Calculated properties

Calculations on Ta2W2C3N [Fmm2] with MACE-MPA-0 (machine-learned potential) yield a Voigt–Reuss–Hill shear modulus of 164.7 GPa, a Hill Young's modulus E_H of 433.7 GPa, a polycrystalline Poisson's ratio ν (Hill average) of 0.317, a speed of sound (longitudinal, polycrystalline) of 6.388 km/s, a polycrystalline transverse sound velocity of 3.306 km/s and an elastic-constant Debye temperature T_D of 499.4 K. Calculations on Pd5B [I4/mmm] (+1.2% strain applied along the [110] axis) with WC yield a DOS within ~0.2 eV of E_F of 0.702 states/eV per atom. Calculations on Al2SeS [P-3m1] with PBE+D3(BJ) yield a lowest optical phonon frequency at Γ (imaginary shown as negative) of 23.80 1/cm, a ⟨ε_∞⟩ of 6.372, a directionally averaged long-wavelength refractive index of 2.524 and a double refraction (n_e − n_o) of -0.333. Calculations on WReTe4 [P-6m2] (at 3 GPa) with r2SCAN yield a DOS within ~0.2 eV of E_F of 0.503 states/eV per atom. Calculations on Ti4Si3Ge [Pmmm] (-2% biaxial strain in the (010) plane) with PBEsol yield a largest Si–ligand distance in the first coordination shell of 2.881 Å and a lattice strain Δd/d_0 of the (010) planes of 2.862 %. With MS2, we obtain for W2TeO9 [P4/mmm] (remark: doubtful: it includes the strain energy of another functional's geometry) an E_form of -1.73 eV atom⁻¹. With PBE, we obtain for GaAs [R-3m] a volume per atom of 24.5 A^3/atom. Experimentally, GaAs (F-43m) has a volume of 22.59 Å³/atom (diffraction). With LAK, we obtain for Pb2TiSnO6 [P4mm] a calculated smallest direct gap of 2.598 eV. Calculations on LaNiSi [I41md] with PBEsol yield a DOS within ~0.2 eV of E_F of 0.773 states/eV per atom. With vdW-DF-cx, we obtain for CsLiMoS4 [F-43m] a calculated VBM–CBM gap of 1.53 eV. With MACE-MPA-0 (machine-learned potential), we obtain for TiNbSe2Te2 [Pm] a Voigt–Reuss–Hill shear modulus of 14.90 GPa, a Hill Young's modulus E_H of 35.59 GPa, a polycrystalline Poisson's ratio ν (Hill average) of 0.194, a speed of sound (longitudinal, polycrystalline) of 2.642 km/s, a polycrystalline transverse sound velocity of 1.627 km/s and an elastic-constant Debye temperature T_D of 177.7 K. Calculations on a nanosheet of ZnPb2O3 (same cell size and shape as ZnSn2O3) with LDA yield a m_e* of 0.47 m_e. With PBE+D3(BJ), we obtain for WReSnSe6 [Cm] (-2% biaxial strain parallel to (001)) a largest W–ligand distance in the first coordination shell of 2.629 Å and a lattice strain Δd/d_0 of the (001) planes of 0.960 %. With PBE, we obtain for WC-type TaC a lowest optical phonon frequency at Γ (imaginary shown as negative) of 488.8 1/cm. Calculations on SrC2N2Se2 [C2/c] (-1.2% strain applied along the [001] axis) with HSE06@PBE yield a calculated VBM–CBM gap of 4.31 eV. Calculations on In2PAs [P3m1] (-1.5% uniaxial strain along [0001]) with GW (G0W0 from PBE) yield a calculated smallest direct gap of 0.688 eV. Calculations on TaTi3Ge4Si4 [C2] with PBEsol yield an E_form of -0.55 eV atom⁻¹. With PBE, we obtain for HfWN2 [P3m1] (remark: doubtful: it includes the strain energy of another functional's geometry) an E_form of -0.78 eV atom⁻¹. Calculations on Ge5Si7 [P3m1] (-1% strain applied along the [1-100] axis) with GFN1-xTB (tight binding) (remark: doubtful: the gap is so narrow that the bands may be crossed or inverted) yield a calculated smallest direct gap of 0.573 eV. With PET-MAD-S 1.6 (machine-learned potential), we obtain for Hf2Mo2CN3 [P-6m2] an E_form of -0.88 eV atom⁻¹. Calculations on half-Heusler ZrCoBi (-0.75% strain applied along the [110] axis) with PBEsol yield a volume per atom of 19.2 A^3/atom. With WC, we obtain for FeSn2 [Fmmm] (+2% strain applied along the [001] axis) a DOS within ~0.4 eV of E_F of 0.522 states/eV per atom and a largest on-site spin moment of 1.712 μ_B. In experiments on unstrained FeSn2 (C16 (CuAl2 type), I4/mcm), the ordered moment is 1.64 μB (for Fe, 5 K). Calculations on RbC8 [Fddd] with SCAN (remark: doubtful) yield a DOS within ~0.4 eV of E_F of 0.176 states/eV per atom. With r2SCAN+D3(BJ), we obtain for NaGaSeTe [P-6m2] a volume per atom of 31.1 A^3/atom.